In experiments on CoSi2 (Fm-3m) at ambient pressure, the volume is 12.87 Å³/atom (diffraction). We ran GFN1-xTB (tight binding) on fluorite-type cobalt disilicide [#225] (at 3 gigapascals) and found that its mean atomic volume is 13 Å³ per atom. In experiments on RbSnI3 (Pnma), the volume is 41.84 Å³/atom (diffraction). When rubidium tin triiodide [#221] is calculated with WC, the mean atomic volume is 47 Å³ per atom. We ran MACE-MPA-0 (machine-learned potential) on Fe3SnGe [R3m] (-1.5% biaxial strain in the (0001) plane) and found that its mean atomic volume is 15 Å³ per atom. We ran PBE on CdZn2O3 [#156] and found that its mean atomic volume is 14 Å³ per atom. We ran r2SCAN on Ta2Mo4CN5 [#156] and found that its mean atomic volume is 10 Å³ per atom. When Li3In2 (R-3m) is measured, the volume is 19.18 Å³/atom (diffraction). When Li3In2 [#166] is calculated with PBE, the mean atomic volume is 19 Å³ per atom. When Pb6S5Se [#12] (at 2 gigapascals) is calculated with PBEsol, the mean atomic volume is 25 Å³ per atom. As measured, LaPb3 (Pm-3m) has a volume of 30.16 Å³/atom (diffraction). We ran MACE-MPA-0 (machine-learned potential) on LaPb3 [#221] and found that its mean atomic volume is 30 Å³ per atom.